Computed values

15R-CSi, biaxially strained by +1% in the (0001) plane, cell otherwise fixed by hybrid DFT (HSE06) -> calculated Eg 2.9 eV [lab value: unstrained CSi (15R, R3m): band gap = 3.02 eV (0 K)]
orthorhombic hafnium zirconium oxide (HfZr₃O₈) (No. 38), under 15 GPa by DFT-LDA -> calculated minimum direct band gap 4.150 eV
rhombohedral HfN₈Si₅ (No. 166) by DFT (PBEsol) -> V/N 9 Å^3/atom
β-BeO by DFT (PBEsol) -> direction-averaged hole mass mh (harmonic mean) 1.246 m_0
BaAu2Se2 (I4/mmm) by DFT (PBE) -> density 9.104 g/cc, mean NN distance 2.942 Å, lattice parameter a 4.254 Å, c lattice constant 13.89 Å, mean distance between the gold site and the 4 closest atoms 2.824 Å
orthorhombic Ta₂Mo₃Co₃ intermetallic (No. 38), under 10 GPa by DFT (PBEsol) -> DOS near EF (about ±0.2 eV) 1.213 states/eV per atom
hexagonal VMnFe₄ intermetallic (No. 186), fixed TaMnFe₄ cell by DFT (PBEsol) (remark: doubtful) -> net magnetization 1.3 μ_B/atom
hexagonal niobium telluride (NbTe₂) (No. 194) by DFT-LDA -> V/N 25 Å^3/atom [lab value: NbTe2 (C2/m): volume = 26.20 Å³/atom (diffraction)]
monoclinic Ge₂SiSn₃ (No. 8), [100] axis strained uniaxially by -2.4% by PET-MAD-S 1.6 (machine-learned potential) -> elastic strain energy 4.205 meV per atom, uniaxial stress (+ tensile, − compressive) -2.024 GPa
YSc3In3N7 (I4mm), +1.8% shear strain between [110] and [001] by PET-OMat-S (machine-learned potential) -> elastic strain energy 1.584 meV per atom, shear stress 2.200 GPa
tetragonal magnesium manganese germanide (MgMnGe) (No. 129), [001] axis strained uniaxially by -2.25% by DFT (PBE) -> net magnetization 0.7 μ_B/atom
trigonal ruthenium nickel silicide (RuNi₂Si₆) (No. 164) by rVV10 -> E_f -0.2 eV atom⁻¹